Simulation summary

AgInSn (space group F-43m) | GAM (remark: doubtful: it includes the strain energy of another functional's geometry) | ΔEf: 0.20 eV per atom
GaAl₂AsSb₂ (space group No. 119), (100) surface, slab thickness = 6.4 Å | HSE06 | electron affinity (EA): 4.72 eV
Fe-Co-Zn compound FeCoZn (space group No. 107), (100) surface, slab thickness = 11.4 Å | HISS | calculated energy band gap: 0.00 eV
TiSi₇C₈ (space group No. 8), neutral C vacancy (site 4 of 8), 32-atom supercell, elemental reference states | HSE06 (remark: doubtful: it includes the strain energy of another functional's geometry) | formation energy E_f: 4.49 eV
magnesium cadmium tin oxide MgCd₂Sn₃O₆ (space group No. 1), N-on-O substitution (next to 2 Cd and 2 Sn), 1 out of 12 | MS-PBEl | net μ_spin per cell: 1 μ_B | maximum spin magnetic moment on a single atom: 0.302 μ_B
FrAsH (space group C2/m), (010) surface, 8.6 Å film | PBEsol | work function: 2.63 eV
rhodium platinum germanide RhPtGe (space group No. 216), (110) surface, slab thickness = 4.1 Å | r²SCAN+SOC | N(E) within ~0.2 eV of EF: 0.957 states/eV per atom
Mo-Ru-Co compound MoRu₂Co (space group No. 187) | r2SCAN | calculated energy band gap: 0.00 eV
orthorhombic Cu₂GeSe₃, Bi-on-Se substitution (next to 3 Cu and 1 Ge), 1 out of 15 | r²SCAN+D3(BJ)-ATM | N(E) within ~0.4 eV of EF: 0.236 states/eV per atom
Nb5W3 (space group P4/mmm), (110) surface, 4.5 Å film | PBEsol | work function: 4.54 eV
Mg-Ir-Co-Al compound MgIrCoAl (space group No. 216), (110) surface, slab thickness = 16.8 Å | PET-OMat-S (machine-learned potential) | E_surf: 1.73 J/m^2
AlSb (space group P42/mnm), (110) surface, 13.3 Å film | SOGGA | electron affinity (EA): 4.23 eV [measured: AlSb (F-43m): electron affinity 3.65 eV (single crystal, (110) face, photoelectric threshold minus gap)]
ScGeTe (space group No. 129), (100) surface, slab thickness = 9.6 Å | r²SCAN+SOC (remark: doubtful) | N(E) within ~0.2 eV of EF: 0.512 states/eV per atom
RbGeF₂Cl (space group No. 11), (010) surface, slab thickness = 9.0 Å | HSE06 | electron affinity (EA): 1.79 eV
In₂Ge₂O₇ (space group No. 227), S-on-O substitution (2-fold site), 1 out of 28 | HSE06 (remark: doubtful: it includes the strain energy of another functional's geometry) | ΔE_sub: 3.82 eV
MnFeAl2 (space group I-4m2), (100) surface, 5.4 Å film | LDA | N(E) within ~0.2 eV of EF: 0.769 states/eV per atom | spin polarization near the Fermi level: -29.90 % | maximum spin magnetic moment on a single atom: 3.161 μ_B
P₂S₅ (space group No. 15), Se-on-S substitution (site 2 of 3), 1 out of 40 | DD-r²SCANH | calculated largest eigenvalue gap in the neighborhood of the Fermi level: 3.286 eV | calculated energy separation between the highest filled and lowest empty states: 3.286 eV
OsSi (space group Pm-3m), Ru substituting for Os, 1 in 16 | r2SCAN | N(E) within ~0.4 eV of EF: 0.126 states/eV per atom
NaAu3TiTe4 (space group P-43m), Se substituting for Te, 6.25% Se | HSE06 | a-axis lattice constant: 6.478 Å | average of the 5 shortest interatomic distances from the doping site: 2.656 Å | ΔV/V (per-atom volumes): -1.041 %
calcium iridium oxide Ca₄IrO₆ (space group No. 167) | mBEEF | maximum spin magnetic moment on a single atom: 0.598 μ_B [measured: ordered moment 0.42 μB (for Ir, taking the moments' arrangement from a calculation, at 4 K, by neutron diffraction, on a powder)]
Rb₃LiAg₂BiSb (space group No. 6) | PBEsol | ΔH_mix relative to Rb₃LiAg₂Bi₂ (Pm) and Rb₃LiAg₂Sb₂ (Pm): -1.113 meV/atom
Fe-Co-Pt-Ni compound Fe₄Co₃PtNi₂ (space group No. 38), (010) surface, slab thickness = 3.6 Å | HISS | work function: 4.33 eV
orthorhombic CdP₂, Ni-on-P substitution (site 2 of 2), 1 out of 16 | TM (remark: doubtful) | net μ_spin per cell: 0.332 μ_B | maximum spin magnetic moment on a single atom: 0.122 μ_B
TiNi6Zn (space group P4/mmm), neutral Zn vacancy, 32-atom cell | r²SCAN+rVV10 | N(E) within ~0.4 eV of EF: 0.656 states/eV per atom | spin polarization near the Fermi level: -57.19 % | net μ_spin per cell: 7.048 μ_B | maximum spin magnetic moment on a single atom: 0.443 μ_B
Ag5Cu2Al7 (space group P-6m2) | optPBE-vdW | N(E) within ~0.4 eV of EF: 0.288 states/eV per atom
Pt-Zn-Ga compound Pt₂ZnGa₂, slab model of the (100) surface, approximately 14 Å thick, indexed in the ordered unit cell, with In on the outermost Ga sites | HSE06 | N(E) within ~0.2 eV of EF: 0.290 states/eV per atom
andalusite (Al₂SiO₅), Cu-on-Si substitution, 1 out of 4 | r²SCAN+D4 | calculated largest eigenvalue gap in the neighborhood of the Fermi level: 4.117 eV | calculated energy separation between the highest filled and lowest empty states: 0.752 eV [measured: undoped Al2SiO5 (andalusite, Pnnm): band gap 9.2 eV (300 K, normal-incidence specular reflectance)]
ordered ZrIBr₀.₂₅Cl₀.₇₅ (space group No. 1) | r²SCAN+D3(BJ) | density: 5.086 g/cm³ | mean nearest-neighbor separation: 2.740 Å | a-axis lattice constant: 7.163 Å | lattice parameter b: 7.433 Å | cell parameter along the c axis: 7.648 Å | mean Cl–neighbor distance (3 nearest neighbors): 2.651 Å
BeH2 (space group I-42d), (110) surface, 11.1 Å film | LDA (remark: doubtful: it includes the strain energy of another functional's geometry) | E_surf: 1.07 J/m^2
sodium indium rhodium oxide Na₂InRhO₄ (space group No. 10), Mg-on-Na substitution (site 1 of 2), 1 out of 8 | r2SCAN | net μ_spin per cell: 1 μ_B | maximum spin magnetic moment on a single atom: 0.720 μ_B
In2Bi3Sb (space group P-6m2) | r2SCAN | density: 8.875 g/cm³ | mean nearest-neighbor separation: 3.238 Å | mean Bi–neighbor distance (11 nearest neighbors): 3.493 Å | mean Sb–neighbor distance (11 nearest neighbors): 3.486 Å
CuSnSbSe3 (space group P21/m), (001) surface, 8.7 Å film | HSE06 | calculated direct gap Eg,dir: 1.055 eV